Computed values

Within r²SCAN+rVV10, RbH2I3 (P-1) is found to have a V/N of 36.0 A^3/atom. Within r2SCAN, a configurationally random alloy of IrAl1−xScx (x = 0.767) (Pm-3m) is found to have a V/N of 15.8 A^3/atom. Within r²SCAN+rVV10, 2H-NbSe2 (P6_3/mmc) is found to have a V/N of 22.3 A^3/atom. As measured, NbSe2 (P63/mmc) has a volume of 21.44 Å³/atom (diffraction). CsRb3KHg (P2_1/m) was studied in r2SCAN, where its V/N equals 75.3 A^3/atom. Within r2SCAN, Na4Ag2BiP (Amm2) is found to have a V/N of 24.5 A^3/atom. brookite TiO2 (Pbca) was studied in r2SCAN, where its V/N equals 10.7 A^3/atom. As measured, it has a volume of 10.72 Å³/atom (diffraction). Sc6As2S (C2/m) was studied in r2SCAN, where its V/N equals 20.3 A^3/atom. A random alloy of Gd0.375Y0.625NbO4 (C2/c) was studied in r2SCAN, where its V/N equals 12.5 A^3/atom. double perovskite Ba2MnReO6 was studied in r²SCAN+U, where its V/N equals 13.7 A^3/atom. Tl3Co2F7 (C2) was studied in r²SCAN+U+rVV10, where its V/N equals 15.2 A^3/atom. ZrCrP (Pnma) was studied in r2SCAN, where its V/N equals 15.4 A^3/atom. Pr3NS3 (Pnma) was studied in r2SCAN, where its V/N equals 23.8 A^3/atom. A configurationally random alloy of Hf5Ge2.25Sn0.75 (P6_3/mcm) was studied in r2SCAN, where its V/N equals 19.7 A^3/atom. Within r²SCAN+rVV10, a configurationally random alloy of Mo(S1−xOx)2 (x = 0.064) (R3m) is found to have a V/N of 17.8 A^3/atom. Within r2SCAN, a configurationally random alloy of VxZr1−xN (x = 0.5) (Fm-3m) is found to have a V/N of 10.8 A^3/atom. Within r2SCAN, a configurationally random alloy of ZnxMg1−xTiO3 (x = 0.625) (R-3) is found to have a V/N of 10.3 A^3/atom. Within r²SCAN+rVV10, a random alloy of Ge0.938Cu0.062Se (Pnma) is found to have a V/N of 23.6 A^3/atom. A configurationally random alloy of Ir1−xCox (x = 0.254) (Fm-3m) was studied in r2SCAN, where its V/N equals 13.5 A^3/atom. C14H22Cd2N6O12 (P-1) was studied in r²SCAN+rVV10, where its V/N equals 9.3 A^3/atom. Within r²SCAN+U, Fe(SeO3)F (P2_1/c) is found to have a V/N of 12.9 A^3/atom. Measurements on it find a volume of 12.81 Å³/atom (293 K, diffraction). Within r2SCAN, La11V4O26 (P-1) is found to have a V/N of 16.0 A^3/atom. NiCoS4 (C2/m) was studied in r²SCAN+rVV10, where its V/N equals 15.1 A^3/atom. A configurationally random alloy of ZrxW1−xS2 (x = 0.762) (P-3m1) was studied in r²SCAN+rVV10, where its V/N equals 21.7 A^3/atom. Chevrel phase CaMo6S8 was studied in r2SCAN, where its V/N equals 18.7 A^3/atom.